{"formula": "Ba2FeWO6", "sg": "No. 71", "xc": "r²SCAN+U", "linear pressure coefficient of E_g [meV/GPa]": -38.0, "computed band-gap deformation potential dE_g/d ln V [eV]": 5.26, "computed dE_g^dir/d ln V [eV]": 5.26, "volume dependence of the magnetic moment, ∂ln m/∂ln V": -0.02, "hydrostatic bulk modulus [GPa]": 138}
{"formula": "CuNbF6", "sg": "Fm-3m", "xc": "r2SCAN", "linear pressure coefficient of E_g [meV/GPa]": -42.1, "computed band-gap deformation potential dE_g/d ln V [eV]": 2.12, "computed dE_g^dir/d ln V [eV]": 2.12, "hydrostatic bulk modulus [GPa]": 50.3}
{"formula": "Mg2ZnAs2", "sg": "Ibam", "xc": "r2SCAN", "linear pressure coefficient of E_g [meV/GPa]": 23.7, "computed band-gap deformation potential dE_g/d ln V [eV]": -1.52, "computed dE_g^dir/d ln V [eV]": -1.58, "hydrostatic bulk modulus [GPa]": 64.3}
{"formula": "BaSr2(AsO4)2", "sg": "No. 166", "xc": "r2SCAN", "linear pressure coefficient of E_g [meV/GPa]": 65.0, "computed band-gap deformation potential dE_g/d ln V [eV]": -5.56, "computed dE_g^dir/d ln V [eV]": -4.47, "hydrostatic bulk modulus [GPa]": 85.5}
{"formula": "Ga7Se10", "sg": "No. 155", "xc": "r²SCAN+rVV10", "linear pressure coefficient of E_g [meV/GPa]": 81.7, "computed band-gap deformation potential dE_g/d ln V [eV]": -2.37, "computed dE_g^dir/d ln V [eV]": -2.25, "hydrostatic bulk modulus [GPa]": 29.0}
{"formula": "Gd2SCl4", "sg": "No. 15", "xc": "r2SCAN", "linear pressure coefficient of E_g [meV/GPa]": 38.6, "computed band-gap deformation potential dE_g/d ln V [eV]": -1.93, "computed dE_g^dir/d ln V [eV]": -1.97, "volume dependence of the magnetic moment, ∂ln m/∂ln V": 0.01, "hydrostatic bulk modulus [GPa]": 50.0}
{"formula": "Ba2BiNbO6", "sg": "No. 12", "xc": "r2SCAN", "linear pressure coefficient of E_g [meV/GPa]": -29.0, "computed band-gap deformation potential dE_g/d ln V [eV]": 3.87, "computed dE_g^dir/d ln V [eV]": 3.85, "hydrostatic bulk modulus [GPa]": 133}
{"formula": "RbAlS3", "sg": "Cc", "xc": "r²SCAN+rVV10", "linear pressure coefficient of E_g [meV/GPa]": -11.4, "computed band-gap deformation potential dE_g/d ln V [eV]": 0.20, "computed dE_g^dir/d ln V [eV]": -0.12, "hydrostatic bulk modulus [GPa]": 17.6}
{"formula": "GeP2", "sg": "No. 55", "xc": "r²SCAN+rVV10", "linear pressure coefficient of E_g [meV/GPa]": -74.6, "computed band-gap deformation potential dE_g/d ln V [eV]": 1.52, "computed dE_g^dir/d ln V [eV]": 1.55, "hydrostatic bulk modulus [GPa]": 20.4}
{"formula": "AgAlP2S6", "sg": "No. 43", "xc": "r2SCAN", "linear pressure coefficient of E_g [meV/GPa]": -13.3, "computed band-gap deformation potential dE_g/d ln V [eV]": 0.32, "computed dE_g^dir/d ln V [eV]": 0.17, "hydrostatic bulk modulus [GPa]": 23.8}
{"formula": "Lu3BiO3", "sg": "No. 12", "xc": "r2SCAN", "linear pressure coefficient of E_g [meV/GPa]": 11.4, "computed band-gap deformation potential dE_g/d ln V [eV]": -1.26, "computed dE_g^dir/d ln V [eV]": -5.59, "hydrostatic bulk modulus [GPa]": 111}
{"formula": "ordered BaTe0.75Se0.25", "sg": "No. 47", "xc": "r²SCAN+rVV10", "linear pressure coefficient of E_g [meV/GPa]": -54.9, "computed band-gap deformation potential dE_g/d ln V [eV]": 1.87, "computed dE_g^dir/d ln V [eV]": 1.87, "hydrostatic bulk modulus [GPa]": 34.1}
{"formula": "CaV2O2F8", "sg": "No. 12", "xc": "r²SCAN+rVV10", "linear pressure coefficient of E_g [meV/GPa]": -75.7, "computed band-gap deformation potential dE_g/d ln V [eV]": 1.91, "computed dE_g^dir/d ln V [eV]": 1.41, "hydrostatic bulk modulus [GPa]": 25.2}
{"formula": "Ca3Zn3Te2O12 garnet", "xc": "r2SCAN", "linear pressure coefficient of E_g [meV/GPa]": 44.5, "computed band-gap deformation potential dE_g/d ln V [eV]": -5.36, "computed dE_g^dir/d ln V [eV]": -5.36, "hydrostatic bulk modulus [GPa]": 121}
{"formula": "ZnFe2(SeO3)4", "sg": "No. 7", "xc": "r²SCAN+U", "linear pressure coefficient of E_g [meV/GPa]": 0.7, "computed band-gap deformation potential dE_g/d ln V [eV]": -0.04, "computed dE_g^dir/d ln V [eV]": -0.01, "volume dependence of the magnetic moment, ∂ln m/∂ln V": 0.00, "hydrostatic bulk modulus [GPa]": 52.8}
{"formula": "Zr3Ru4Sn", "sg": "R-3m", "xc": "r2SCAN", "linear pressure coefficient of E_g [meV/GPa]": -16.8, "computed band-gap deformation potential dE_g/d ln V [eV]": 3.35, "computed dE_g^dir/d ln V [eV]": 3.35, "hydrostatic bulk modulus [GPa]": 199}
{"formula": "Th3P4-type Th3As4", "xc": "r²SCAN+rVV10", "linear pressure coefficient of E_g [meV/GPa]": -16.5, "computed band-gap deformation potential dE_g/d ln V [eV]": 1.73, "computed dE_g^dir/d ln V [eV]": 0.34, "hydrostatic bulk modulus [GPa]": 105}
{"formula": "Y2CuInTe4", "sg": "No. 63", "xc": "r²SCAN+rVV10", "linear pressure coefficient of E_g [meV/GPa]": -96.1, "computed band-gap deformation potential dE_g/d ln V [eV]": 4.03, "hydrostatic bulk modulus [GPa]": 41.9}
{"formula": "NaBa3Ir2O9", "sg": "No. 194", "xc": "r2SCAN", "linear pressure coefficient of E_g [meV/GPa]": 7.0, "computed band-gap deformation potential dE_g/d ln V [eV]": -0.64, "computed dE_g^dir/d ln V [eV]": -0.92, "volume dependence of the magnetic moment, ∂ln m/∂ln V": 0.19, "hydrostatic bulk modulus [GPa]": 91.1}
{"formula": "B2CS", "sg": "No. 122", "xc": "r2SCAN", "linear pressure coefficient of E_g [meV/GPa]": -3.6, "computed band-gap deformation potential dE_g/d ln V [eV]": 0.80, "computed dE_g^dir/d ln V [eV]": 0.84, "hydrostatic bulk modulus [GPa]": 220}
{"formula": "Ba2La2Si4O13", "sg": "No. 2", "xc": "r2SCAN", "linear pressure coefficient of E_g [meV/GPa]": 69.2, "computed band-gap deformation potential dE_g/d ln V [eV]": -6.36, "computed dE_g^dir/d ln V [eV]": -6.53, "hydrostatic bulk modulus [GPa]": 91.9}
{"formula": "SrLaAuSe3", "sg": "No. 63", "xc": "r²SCAN+rVV10", "linear pressure coefficient of E_g [meV/GPa]": 18.7, "computed band-gap deformation potential dE_g/d ln V [eV]": -0.93, "computed dE_g^dir/d ln V [eV]": -0.93, "hydrostatic bulk modulus [GPa]": 49.7}
{"formula": "Ca9Y3Co4O24", "sg": "No. 1", "xc": "r²SCAN+U", "linear pressure coefficient of E_g [meV/GPa]": -20.7, "computed band-gap deformation potential dE_g/d ln V [eV]": 2.31, "volume dependence of the magnetic moment, ∂ln m/∂ln V": 0.94, "hydrostatic bulk modulus [GPa]": 112}
{"formula": "C13H13ClN4O", "sg": "P-1", "xc": "r²SCAN+rVV10", "linear pressure coefficient of E_g [meV/GPa]": -113, "computed band-gap deformation potential dE_g/d ln V [eV]": 1.35, "computed dE_g^dir/d ln V [eV]": 1.37, "hydrostatic bulk modulus [GPa]": 11.9}
{"formula": "SrSnSiO5", "sg": "No. 15", "xc": "r2SCAN", "linear pressure coefficient of E_g [meV/GPa]": 70.5, "computed band-gap deformation potential dE_g/d ln V [eV]": -8.77, "computed dE_g^dir/d ln V [eV]": -8.46, "hydrostatic bulk modulus [GPa]": 124}
{"formula": "ScF3", "sg": "No. 221", "xc": "r2SCAN", "linear pressure coefficient of E_g [meV/GPa]": 57.1, "computed band-gap deformation potential dE_g/d ln V [eV]": -5.63, "computed dE_g^dir/d ln V [eV]": -5.83, "hydrostatic bulk modulus [GPa]": 98.5, "expt.": "bulk modulus 60 GPa (powder, high-pressure diffraction in silicone oil)"}
{"formula": "HfGeS3", "sg": "Pnma", "xc": "r²SCAN+rVV10", "linear pressure coefficient of E_g [meV/GPa]": -67.5, "computed band-gap deformation potential dE_g/d ln V [eV]": 1.64, "computed dE_g^dir/d ln V [eV]": 1.56, "hydrostatic bulk modulus [GPa]": 24.3}
{"formula": "Ti3W(PO4)6", "sg": "No. 146", "xc": "r2SCAN", "linear pressure coefficient of E_g [meV/GPa]": 24.4, "computed band-gap deformation potential dE_g/d ln V [eV]": -1.55, "computed dE_g^dir/d ln V [eV]": -1.99, "hydrostatic bulk modulus [GPa]": 63.4}
{"formula": "BaAg3F6", "sg": "No. 65", "xc": "r2SCAN", "linear pressure coefficient of E_g [meV/GPa]": -40.4, "computed band-gap deformation potential dE_g/d ln V [eV]": 2.07, "computed dE_g^dir/d ln V [eV]": 1.74, "volume dependence of the magnetic moment, ∂ln m/∂ln V": 1.15, "hydrostatic bulk modulus [GPa]": 51.2}
{"formula": "WMo3Te2Se6", "sg": "P3m1", "xc": "r²SCAN+rVV10", "linear pressure coefficient of E_g [meV/GPa]": 19.7, "computed band-gap deformation potential dE_g/d ln V [eV]": -0.74, "computed dE_g^dir/d ln V [eV]": -1.97, "hydrostatic bulk modulus [GPa]": 37.8}
{"formula": "Ca2PI", "sg": "R-3m", "xc": "r²SCAN+rVV10", "linear pressure coefficient of E_g [meV/GPa]": -74.7, "computed band-gap deformation potential dE_g/d ln V [eV]": 2.83, "computed dE_g^dir/d ln V [eV]": 2.47, "hydrostatic bulk modulus [GPa]": 37.9}
{"formula": "ordered Hf0.5Ti0.5S3", "sg": "No. 6", "xc": "r²SCAN+rVV10", "linear pressure coefficient of E_g [meV/GPa]": 7.3, "computed band-gap deformation potential dE_g/d ln V [eV]": -0.29, "computed dE_g^dir/d ln V [eV]": -0.62, "hydrostatic bulk modulus [GPa]": 39.5}